Simulation summary

We ran PET-OMat-S (machine-learned potential) on NaBrF2 (R-3m, rhombohedral) ((0001)-plane biaxial strain: -3.6%) and found that its volume is 18.2 Å³/atom.
When Hf2FeSi (I-4m2, tetragonal) is calculated with DFT-PBEsol, the density of states within about 0.2 eV of the Fermi level is 0.749 states/eV per atom and the energy relative to the Cmcm structure is 15.19 meV/atom.
We ran DFT-PBEsol on V5AlC2 (P-6m2, hexagonal) and found that its energy of formation is -0.41 eV/atom.
We ran DFT-r2SCAN on In2Sb4O8BrCl (I4/mmm, tetragonal) and found that its hole mass (harmonic mean over directions) is 0.733 m_e.
We ran DFT-PBEsol on MgCrGaO4 (Imma, orthorhombic) (remark: not the ground state) and found that its energy of formation is -2.27 eV/atom.
We ran DFT-r2SCAN on AuPbBi (P3m1, trigonal) ((0001)-plane biaxial strain: +1%) and found that its density of states within about 0.2 eV of the Fermi level is 0.394 states/eV per atom, its mean Fermi velocity is 8.516 10⁵ m/s, its energy relative to the unstrained cell is 0.442 meV/atom and its mean in-plane stress, positive in tension is 0.225 GPa.
When InGa3BP5 (R3m, rhombohedral) ((11-20)-plane biaxial strain: -0.75%) is calculated with DFT-r2SCAN, the calculated band gap is 0.35 eV.
We ran MACE-MPA-0 (machine-learned potential) on Mn4PtPd2Ni3 (P4mm, tetragonal) (remark: without LO-TO splitting) and found that its top optical phonon is 236 cm-1.
In experiments on SiF4 (I-43m), the volume is 15.83 Å³/atom (diffraction). We ran PET-MAD-S 1.6+D3(BJ) (machine-learned potential) on SiF4 (C2/c, monoclinic) and found that its volume is 14.2 Å³/atom.
When Cr3Pt13 (Amm2, orthorhombic) is calculated with PET-OMat-S (machine-learned potential) (remark: not the ground state), the volume is 15.1 Å³/atom.
When WPt5 (P4/mmm, tetragonal) is calculated with TM, the volume is 15.1 Å³/atom.
In the lab, unstrained NiWO4 (wolframite, P2/c) shows a band gap of 2.97 eV. We ran DFT-HSE06 on wolframite NiWO4 (uniaxially strained by +1.5% along [010]) and found that its calculated band gap is 3.59 eV.